rhombohedral Ca4CoO6 in R-3c was studied in DFT-r2SCAN, where its crystal elongation from the Wulff construction equals 1.395, its flatness of the equilibrium crystal shape equals 1, its percentage of total facet area from the dominant form in the equilibrium morphology equals 42 %, its average surface energy of the equilibrium crystal shape equals 1.19 J m⁻², its ΔEf (5 nm particle) equals -2.559 eV atom⁻¹ and its Wulff crystal sphericity equals 0.94.
Within DFT-r2SCAN, CaW2O6 in Pnma is found to have a calculated band-gap energy of 0.00 eV.
Ba2ZnAs2 in Ibam was studied in DFT-HSE06, where its atomic volume equals 30.8 Å³/atom. Measurements on it find a volume of 30.14 Å³/atom (200 K, diffraction).
Within DFT-HSE06, Cu2ZnO4 in I41/amd is found to have a calculated lowest direct bandgap of 2.52 eV, a calculated density of 5.45 g/cm³ and an E_hull (compound itself excluded from the hull) of 146 meV per atom.
NbFeB3 in Cmcm was studied in DFT-r2SCAN, where its calculated density equals 6.82 g/cm³, its E_hull (compound itself excluded from the hull) equals 24 meV per atom, its cohesive energy (E_coh) equals 6.48 eV atom⁻¹ and its electronic density of states at the Fermi level N(EF) equals 0.30 per eV per atom.
α-GeTe was studied in r2SCAN, over all directions, where its electron effective mass m* equals 0.16 m₀.
Within r2SCAN+rVV10, lanarkite-type Pb2MoO5 is found to have a calculated density of 7.25 g/cm³, an E_hull (compound itself excluded from the hull) of 5 meV per atom and a cohesive energy (E_coh) of 5.09 eV atom⁻¹. In experiments on it, the density is 7.1 g/cm³ (single crystal).
tetragonal Hf3MnRu4 in P4/mmm was studied in DFT-r2SCAN, where its G-modulus equals 95 GPa and its E equals 246 GPa.
Within the study of a molecule's splitting in DFT (r2SCAN, on a path from the gas that only a learned potential relaxed), the orthorhombic Nd3Mg4Ga4 (100) surface in Immm (remark: on (100)) is found to have a r2SCAN activation energy for H2 dissociation from the gas phase of 0 eV.
Within r2SCAN-L, HfTi3N4 in Pm-3m is found to have a calculated density of 7.71 g/cm³ and an electronic density of states at the Fermi level N(EF) of 0.44 per eV per atom.
Within DFT-PBEsol, epsilon-Cu3Sb is found to have an atomic volume of 14.3 Å³/atom.
Within DFT-PBEsol, the (0001) surface of geikielite (MgTiO3) in R-3 is found to have a surface energy σ of 1.11 J m⁻².